Calculated properties

| formula | space group | theory | remark | result | expt. |
|---|---|---|---|---|---|
| Rb4ScCr2F12 | I41md | a study of an altermagnet's splitting in HSE06 (with r2SCAN's k-mesh correction) | from a coarse k-mesh | average altermagnetic spin splitting (HSE06) 0.044 eV | - |
| Na3As-type K3As | P63/mmc | DFT-PBE | - | average volume per atom 38.6 Å³ per atom | volume 36.99 Å³/atom (diffraction) |